Simulation summary

| crystal | symmetry | system | functional | result | lab value |
|---|---|---|---|---|---|
| cobalt nickel silicide CoNiSi2 | Pmn2_1 | - | PW91 | density of states within about 0.2 eV of the Fermi energy 0.339 states/eV per atom | - |
| barium tin titanium oxide Ba3SnTi2O9 | P4/mmm | at 4 GPa | WC | cell volume per atom 12.9 Å3/atom | - |
| hexagonal GaP | - | - | GFN1-xTB (tight binding) | cell volume per atom 22.5 Å3/atom | GaP (F-43m): volume 20.24 Å³/atom (diffraction) |
| titanium oxide TiO2 | Fd-3m | at 1.5 GPa | GFN1-xTB (tight binding) | theoretical E_g 3.21 eV | TiO2 (phase not stated) at ambient pressure: band gap 3.0 eV (bulk) |